formula & space group & system & theory & remark & result & measured \\
\hline
monoclinic BaPdO3 & C2/m, no. 12 & - & PBEsol+DMFT & - & calculated band gap 2.6 eV & - \\
hexagonal Hf6PdGa2 & P-62m, no. 189 & (10-10) face, 6.7 Å thick film & HSE06 & - & DOS near EF (about ±0.2 eV) 0.616 states/eV per atom & - \\
orthorhombic PdAu5InSb & Amm2, no. 38 & - & MACE-MPA-0 (machine-learned potential) & - & polycrystalline shear modulus in the Voigt-Reuss-Hill approximation 11.46 GPa; modulus of elasticity (Hill average) 33.17 GPa; highest Γ-point phonon frequency of the simulation cell 126.0 1/cm; mixing energy relative to Pd6InSb and Au6InSb in the P-6m2 structure -11.74 meV/atom; isotropic Poisson ratio (VRH) 0.448; polycrystalline P-wave velocity 2.885 km/s & - \\
W3VS5Se3 & P3m1 & neutral S vacancy (site 5 of 5), 36-atom cell & r2SCAN & - & DOS near EF (about ±0.4 eV) 0.122 states/eV per atom; spin polarization near the Fermi level -34.54 %; net spin magnetic moment per cell 2.88 Bohr magnetons; largest atomic spin magnetic moment 0.962 Bohr magnetons & - \\
tetragonal Y2Cu4GaAl3 & P-4m2, no. 115 & - & PBEsol & - & DOS near EF (about ±0.4 eV) 0.479 states/eV per atom & - \\
monoclinic In2Te3 & C2/m, no. 12 & - & r2SCAN+D3(BJ) & - & average volume per atom 31 Å³/atom & In2Te3 (F-43m): volume = 35.18 Å³/atom (diffraction) \\
CuAl2-type AgIn2 & - & Ir on the Ag site (Ir_{Ag}), 1 of 8 replaced & PET-MAD-S 1.6 (machine-learned potential) & - & energy of substitution -0.6 eV & - \\
Sc5Ge3 & P63/mcm & Au substituting for Sc (8-fold site), 1 in 20 & r2SCAN & - & a 7.947 angstrom; c-axis length 5.853 angstrom; average of the 8 shortest interatomic distances from the doping site 2.902 angstrom; atomic volume change ΔΩ/Ω0 -0.537 % & - \\
hexagonal RhNi3 & P63/mmc, no. 194 & (0001) face, 4.1 Å thick film & r2SCAN & - & work function φ 5.0 eV & - \\
tetragonal PdAuIn4 & P4/mmm, no. 123 & (101) face, 3.7 Å thick film & r2SCAN & doubtful & work function φ 4.0 eV & - \\
tetragonal SrMg2PtGe & I4mm, no. 107 & Ag on the Mg site (Ag_{Mg}), 1 of 10 replaced & PBEsol & - & energy of substitution 0.7 eV & - \\
orthorhombic YAsO & Imm2, no. 44 & (100) face, 7.8 Å thick film & PBEsol & - & DOS near EF (about ±0.2 eV) 0.125 states/eV per atom & - \\
rhombohedral Mg3Y2Cu & R-3m, no. 166 & - & WC & - & DOS near EF (about ±0.4 eV) 0.958 states/eV per atom & - \\
trigonal Ba3SrNb2O9 & P-3m1, no. 164 & Mg on the Nb site (Mg_{Nb}), 1 of 4 replaced & HSE06 & - & a 5.901 angstrom; c-axis length 7.784 angstrom; atomic volume change ΔΩ/Ω0 0.070 % & - \\
MoMn2Al & P4/mmm & (110) surface, 8.3 Å film & PBEsol & - & net spin moment 0.5 μB/atom & - \\
CoNi & - & film with its surfaces parallel to the (001) planes, t_film ≈ 8 Å, surface ∥ parent {10-11}_hex & vdW-DF & - & net spin moment 1.2 μB/atom & - \\